Calculations on IrRu3 (Pmm2) with DFT (PBE) (remark: doubtful) yield a mean Fermi velocity ⟨v_F⟩ of 5.282 10⁵ m/s.

Calculations on InSbPAs (Pmm2) ((010) biaxial strain, ε = -0.75%) with DFT (PBEsol) (remark: doubtful) yield a mean Fermi velocity ⟨v_F⟩ of 6.529 10⁵ m/s.

With DFT (PBEsol), we obtain for zirconium mononitride (P6_3/mmc) (-0.75% [11-20] uniaxial strain) (remark: doubtful) a mean Fermi velocity ⟨v_F⟩ of 4.810 10⁵ m/s.

Calculations on ZrVMnOs (F-43m) with PBE+rVV10L yield a mean Fermi velocity ⟨v_F⟩ of 3.718 10⁵ m/s.

Calculations on SrCd2Ag (P4/mmm) with DFT (PBEsol) yield a mean Fermi velocity ⟨v_F⟩ of 5.658 10⁵ m/s, an arithmetic mean of the Voigt and Reuss shear moduli of 19.93 GPa, a Young's modulus (Voigt–Reuss–Hill average) of 52.38 GPa, an elastic constant C11 of 55.10 GPa, an elastic constant C12 of 40.25 GPa and an elastic constant C13 of 40.93 GPa.

With RPBE, we obtain for AlAgCo (I4mm) (-1.6% [001] uniaxial strain) a mean Fermi velocity ⟨v_F⟩ of 4.327 10⁵ m/s.

Calculations on PbMg (R-3m) (constrained to the InPb lattice) with DFT (PBEsol) (remark: doubtful) yield a mean Fermi velocity ⟨v_F⟩ of 11.17 10⁵ m/s.

Calculations on δ-tungsten mononitride (P-6m2) ((0001) biaxial strain, ε = +2%) with DFT (PBEsol) yield a mean Fermi velocity ⟨v_F⟩ of 7.121 10⁵ m/s, a strain energy of 15.78 meV per atom and an avg. in-plane stress (+ = tension) of 12.40 GPa.

Calculations on antimony (Pm-3m) with rSCAN yield a mean Fermi velocity ⟨v_F⟩ of 16.10 10⁵ m/s.

With DFT (PBEsol), we obtain for CoPtOSe (R3m) (+2.25% [1-100] uniaxial strain) a mean Fermi velocity ⟨v_F⟩ of 2.978 10⁵ m/s.

In the lab, FePt (P4/mmm) shows an ordered moment of 2.8 μB (for Fe, by neutron diffraction, on a bulk sample). With DFT-LDA, we obtain for L10 iron platinum (P4/mmm) ((001) biaxial strain, ε = +0.5%) a mean Fermi velocity ⟨v_F⟩ of 4.380 10⁵ m/s, a degree of spin polarisation around E_F of -15.29 %, a largest on-site spin moment of 2.676 μB, a strain energy of 0.720 meV per atom and an avg. in-plane stress (+ = tension) of 1.878 GPa.

With DFT-LDA, we obtain for rock-salt zinc sulphide a mean Fermi velocity ⟨v_F⟩ of 4.242 10⁵ m/s.

Calculations on CrHfN2 (P-6m2) with DFT (PBE) yield a mean Fermi velocity ⟨v_F⟩ of 1.640 10⁵ m/s.

Calculations on CuPd2Mn (Fm-3m) with PBE+D2 (remark: doubtful) yield a mean Fermi velocity ⟨v_F⟩ of 6.411 10⁵ m/s.

With DFT-LDA, we obtain for GdBa (Pm-3m) ((001) biaxial strain, ε = +1%) a mean Fermi velocity ⟨v_F⟩ of 1.371 10⁵ m/s, a largest on-site spin moment of 6.838 μB, a strain energy of 0.188 meV per atom and an avg. in-plane stress (+ = tension) of 0.069 GPa.

With DFT (PBEsol), we obtain for Nb3Ti (P2/m) (remark: doubtful) a mean Fermi velocity ⟨v_F⟩ of 3.285 10⁵ m/s.

With DFT (PBEsol), we obtain for NiCoMn2 (Pmmm) (remark: not the ground state; doubtful) a mean Fermi velocity ⟨v_F⟩ of 2.349 10⁵ m/s.

With DFT (r2SCAN), we obtain for BiSn (Pm-3m) a mean Fermi velocity ⟨v_F⟩ of 13.28 10⁵ m/s and a ΔE relative to Cmce of 77.83 meV per atom.

With DFT (r2SCAN), we obtain for SnAuAgMg (F-43m) (remark: doubtful) a mean Fermi velocity ⟨v_F⟩ of 9.402 10⁵ m/s.

Calculations on CrMnTe2 (P-3m1) (on the lattice of CrFeTe2) with DFT (PBEsol) yield a mean Fermi velocity ⟨v_F⟩ of 2.220 10⁵ m/s, a degree of spin polarisation around E_F of -36.29 % and a largest on-site spin moment of 2.661 μB.

Calculations on CsCl-type AlIr with DFT (PBEsol) yield a mean Fermi velocity ⟨v_F⟩ of 4.540 10⁵ m/s.

With DFT (PBE), we obtain for Cr3Ge (Pm-3m) (remark: doubtful) a mean Fermi velocity ⟨v_F⟩ of 2.328 10⁵ m/s.

Calculations on SnGaAs2 (R-3m) (pressurized to 7.5 GPa) with DFT (r2SCAN) (remark: doubtful) yield a mean Fermi velocity ⟨v_F⟩ of 10.50 10⁵ m/s.

With DFT (PBEsol), we obtain for auricupride (Cu3Au) (constrained to the PdCu3 lattice) (remark: doubtful) a mean Fermi velocity ⟨v_F⟩ of 8.328 10⁵ m/s.

With DFT (PBE), we obtain for SnCoIn2 (P3m1) (remark: doubtful) a mean Fermi velocity ⟨v_F⟩ of 4.021 10⁵ m/s.

With RPBE, we obtain for PdMn (R-3m) (remark: not the ground state; doubtful) a mean Fermi velocity ⟨v_F⟩ of 4.866 10⁵ m/s.

With revPBE, we obtain for indium monosulfide (P6_3mc) a mean Fermi velocity ⟨v_F⟩ of 3.922 10⁵ m/s.

With PBE+D3, we obtain for BaAs2 (P6/mmm) (remark: doubtful) a mean Fermi velocity ⟨v_F⟩ of 4.127 10⁵ m/s.

Experiment gives MnTe (P63/mmc) an ordered moment of 5 μB (NiAs type, for Mn). With DFT-LDA, we obtain for alpha-MnTe (P63/mmc) a mean Fermi velocity ⟨v_F⟩ of 2.960 10⁵ m/s and a largest on-site spin moment of 3.764 μB.

With DFT-LDA, we obtain for L12 AuAg3 (Pm-3m) (remark: doubtful) a mean Fermi velocity ⟨v_F⟩ of 11.16 10⁵ m/s.

Calculations on PbSiCSn (Pmm2) with DFT (PBEsol) (remark: doubtful) yield a mean Fermi velocity ⟨v_F⟩ of 7.453 10⁵ m/s.

With WC, we obtain for body-centered cubic gold a mean Fermi velocity ⟨v_F⟩ of 13.93 10⁵ m/s.